LiFeSn₂O₆ (space group R3), 120° spiral spin structure by PBEsol => largest spin moment on one atom 3.947 μB, energy relative to the parallel start -3.923 meV per Fe atom
In₄B₂P₃As₃ (space group P3m1) by GAM => elastic constant C44 30.95 GPa, Poisson's ratio (Hill average) 0.364, Vickers hardness (empirical estimate) 2.698 GPa, longitudinal speed of sound in a polycrystal 4.167 km/s, transverse speed of sound in a polycrystal 1.929 km/s, elastic Debye temperature 227.4 K
CO2 (space group R-3c), at 1 GPa by LDA => calculated band gap 6.44 eV
Pb₄CdS₅ (space group Immm) by PET-OMat-S (machine-learned potential) => shear modulus (Hill average) 20.02 GPa, Young's modulus (Hill average) 53.48 GPa, Poisson's ratio (Hill average) 0.336, longitudinal speed of sound in a polycrystal 3.383 km/s, transverse speed of sound in a polycrystal 1.682 km/s, elastic Debye temperature 190.0 K
TlMnBr₃ (space group Pm3̄m), using the TlMnCl₃ cell parameters by LDA (remark: doubtful: the result may have an error that comes from the set-up or the analysis) => largest spin moment on one atom 3.951 μB
TiRhCoCd (space group I4̄m2), using the TiRhCoIn cell parameters by r2SCAN => density of states within about 0.4 eV of the Fermi level 0.413 states/eV per atom
Mg₂AgAl (space group P6₃/mmc), using the Mg₂CuAl cell parameters by HSE12 => density of states within about 0.2 eV of the Fermi level 0.190 states/eV per atom
VRh (space group Pmma) by HSE06 => density of states within about 0.2 eV of the Fermi level 0.905 states/eV per atom, mean Fermi velocity 3.813 10⁵ m/s
Ta₂InSe₂S₂ (space group Cc), ordering with Cc symmetry, 71% of pairs unlike by PBEsol => density of states within about 0.4 eV of the Fermi level 0.422 states/eV per atom, energy relative to the Imm2 order 6.087 meV/atom
RuCo₂PdNi₄ (space group P4̄m2) by optPBE-vdW => density of states within about 0.2 eV of the Fermi level 1.515 states/eV per atom, spin polarisation near the Fermi level -25.92 %, largest spin moment on one atom 1.363 μB
Mn₆FeGaN₂ (space group Fm3̄m) by rMS-RPBEl (remark: doubtful: it includes the strain energy of another functional's geometry) => energy of formation 0.02 eV per atom
dithallium selenide (Tl₂Se) (space group P3̄m1) by PBEsol => bulk modulus 22 GPa
scandium orthoniobate (ScNbO₄) (space group C2/c) by MS2 => calculated smallest direct gap 3.776 eV [measured: ScNbO4 (monoclinic wolframite-type, P2/c): band gap 4.8 eV (powder, UV-vis diffuse reflectance)]
stannous sulfide (SnS) (space group P2₁/m) by r2SCAN+rVV10 => mean distance from the Sn site to its 3 nearest neighbours 2.671 Å
Ba3RhC3N3 (space group P63/m) by HSE06 => calculated band gap 0.99 eV
Fe₅PdNi₆ (space group Cmmm), [100] axis strained uniaxially by -4.5% by PBEsol => density of states within about 0.4 eV of the Fermi level 0.907 states/eV per atom, spin polarisation near the Fermi level -39.94 %, largest spin moment on one atom 2.690 μB, energy relative to the unstrained cell 9.451 meV/atom, uniaxial stress, positive in tension -5.180 GPa
RhPdIn2 (space group P4/mmm), started as P4/mmm (form 2) by HSE06 => energy of formation -0.68 eV per atom
C₁₈H₄I₄N₄S₄ (space group P1̄) by HSE06 => calculated band gap 2.11 eV
Cd₃HgZn₄Te₈ (space group R3m) by HSE06 => lattice constant a 4.487 Å, lattice constant c 88.34 Å, density 5.887 g/cm³, mean distance to the nearest neighbour 2.714 Å
LiMgLa₂Ir₂Si₄ (space group C222) by r2SCAN => density 7.330 g/cm³, mean distance to the nearest neighbour 2.600 Å, lattice constant a 5.914 Å, lattice constant b 10.43 Å, lattice constant c 5.921 Å, mean distance from the Ir site to its 4 nearest neighbours 2.489 Å
Ge2Bi2Te5 (space group P1), P1 order with 61% unlike pairs by HSE06 => energy of formation -0.11 eV per atom [measured: Ge2Bi2Te5 (P-3m1): formation enthalpy -210 kJ/mol (powder, 298 K, EMF of concentration cells)]
molybdenum monophosphide (MoP) (space group P6₃/mmc), (0001) in-plane biaxial strain of +1% by PBEsol => lowest optical phonon at the zone centre (negative if imaginary) 176.1 cm⁻¹
Sc₄Ir₂Zn (space group R3̄m) by N12 => energy of formation -0.61 eV per atom
UIr₃B₂ (space group P6/mmm) by PBEsol (remark: without LO-TO splitting) => top optical phonon 669 cm⁻¹
Sr₃SnSe (space group Pm3̄m) by GAM => volume 41.6 Å³ per atom
Ti₂Fe (space group I4/mmm), +1.5% (110) biaxial strain, out-of-plane dimension fixed by EAM (force field) (remark: doubtful: it relaxed to a cell whose proportions differ from the given one's by over 8%) => energy relative to the unstrained cell 6.238 meV/atom, mean in-plane stress, positive in tension 4.238 GPa
Cd₅SSeTe₃ (space group R3m), ordering with R3m symmetry, 7% of pairs unlike by SevenNet-l3i5 (machine-learned potential) => volume 32.9 Å³ per atom
AgH2OCl (space group Pmma), -2% biaxial strain in the (001) plane by LDA (remark: doubtful) => hole mass (harmonic mean over directions) 1.089 m_e
TiVFeCo (space group F4̄3m) by rVV10 => density of states within about 0.2 eV of the Fermi level 0.951 states/eV per atom, mean Fermi velocity 2.314 10⁵ m/s, spin polarisation near the Fermi level 62.80 %, largest spin moment on one atom 1.077 μB
MgBi₂O₆ (space group C2/m) by r2SCAN => mean electron mass 0.20 electron masses
Mg2NbN3 (space group Cmce) by r2SCAN => hole mass (harmonic mean over directions) 1.404 m_e
In₆AlSb₇ (space group R3m), +2% axial strain along [0001] at fixed cross-section by PBEsol => calculated band gap 0.00 eV